{"compound": "Cu₃Mn₃Ta₂O₁₂", "space_group": "Cm", "method": "r2SCAN", "calculated band gap [eV]": 0.00}
{"compound": "Cr₃Ga", "space_group": "R3̄m", "method": "HSE06", "calculated band gap [eV]": 0.00}
{"compound": "Rb2KSc(BO3)2", "space_group": "P-3m1", "method": "r2SCAN", "calculated band gap [eV]": 3.79}
{"compound": "Cs₂AgGdBr₆", "space_group": "Fm3̄m", "method": "PBEsol", "calculated band gap [eV]": 1.67}
{"compound": "Mn₃Fe₂Se₆", "space_group": "P3̄m1", "method": "HSE06", "calculated band gap [eV]": 0.38}
{"compound": "LiCu3HfS4", "space_group": "P-43m", "method": "HSE06", "calculated band gap [eV]": 3.16}
{"compound": "CeCo₂Ni₂Si", "space_group": "Cccm", "method": "r2SCAN", "calculated band gap [eV]": 0.00}
{"compound": "K₂NiIrO₆", "space_group": "C2/c", "method": "r2SCAN+U", "calculated band gap [eV]": 0.85}
{"compound": "Ca₂BCN", "space_group": "Cm", "method": "HSE06", "calculated band gap [eV]": 1.84}
{"compound": "Tl₃SrBr₅", "space_group": "P4₁", "method": "HSE06", "calculated band gap [eV]": 3.92}
{"compound": "NbVSi", "space_group": "I4/mmm", "method": "r2SCAN", "calculated band gap [eV]": 0.00}
{"compound": "Y₂CoCu", "space_group": "Fm3̄m", "method": "PBE", "calculated band gap [eV]": 0.00}
{"compound": "CuHg2Te2I", "space_group": "Cmc21", "method": "HSE06", "calculated band gap [eV]": 1.00}
{"compound": "K₂Pd₃S₄", "space_group": "Fmmm", "method": "HSE06", "calculated band gap [eV]": 2.11}
{"compound": "BaCd₂As₂", "space_group": "I4/mmm", "method": "HSEsol", "calculated band gap [eV]": 0.25, "observed": "BaCd2As2 (P-3m1): band gap = 0.73 eV (powder, photoluminescence)"}
{"compound": "RbBi", "space_group": "P2₁2₁2₁", "method": "HSE06+D3", "calculated band gap [eV]": 0.95}
{"compound": "CsPbAs", "space_group": "P3m1", "method": "r2SCAN+rVV10", "calculated band gap [eV]": 0.66}
{"compound": "NbS2I2", "space_group": "C2/m", "method": "HSEsol", "calculated band gap [eV]": 2.21}
{"compound": "CuGaI₄", "space_group": "P4̄2c", "method": "HSE06", "calculated band gap [eV]": 1.92}
{"compound": "NdThGeP", "space_group": "I4̄m2", "method": "r2SCAN+rVV10", "remark": "4f levels left out", "calculated band gap [eV]": 0.00}
{"compound": "Cs2CrO4", "space_group": "Cmcm", "method": "r2SCAN", "calculated band gap [eV]": 3.32}
{"compound": "monoclinic fergusonite LuNbO₄", "method": "GW (G0W0@r2SCAN)", "calculated band gap [eV]": 5.72}
{"compound": "Ba₃SiO₅", "space_group": "I4/mcm", "method": "QSGW", "calculated band gap [eV]": 7.19}
{"compound": "CaS2O6", "space_group": "R-3", "method": "HSE06", "calculated band gap [eV]": 7.07}
{"compound": "C3H3S2I", "space_group": "P-1", "method": "HSE06+D3", "calculated band gap [eV]": 2.18}
{"compound": "NaCu₃O₄", "space_group": "P4/mmm", "method": "r2SCAN", "calculated band gap [eV]": 0.10}
{"compound": "YHf₂SbO₈", "space_group": "P1", "method": "HSE06", "calculated band gap [eV]": 5.18}
{"compound": "MnNiGe", "space_group": "R3m", "method": "r2SCAN", "calculated band gap [eV]": 0.00}
{"compound": "VAs", "space_group": "Cmcm", "method": "r2SCAN", "calculated band gap [eV]": 0.00, "observed": "VAs (Pnma): band gap = 0 eV (metallic, no gap)"}
{"compound": "Sc₅Ni₄Sb₅", "space_group": "I4̄", "method": "PBE", "calculated band gap [eV]": 0.00}
{"compound": "OsO₄", "space_group": "C2/c", "method": "r2SCAN", "calculated band gap [eV]": 3.73}
{"compound": "KF", "space_group": "Fm3̄m", "method": "HSE06", "calculated band gap [eV]": 8.39, "observed": "band gap = 10.8 eV"}